Formula  Space group  Case  experiment  Method  Result
AlYSi2 (10-11)  P-3m1, no. 164  10.1 Å film  -  DFT-r2SCAN  work function 4.3 eV
AlGa2N3  Cc, no. 9  C dopant on a N site (site 2 of 3), 1 in 24  AlGa2N3 (alloy, P63mc): band gap = 4.09 eV (film, photoluminescence peak)  DFT (LDA)  calculated largest E_g near the Fermi energy 2.117 eV; calculated gap between the highest occupied and lowest unoccupied levels 0.000 eV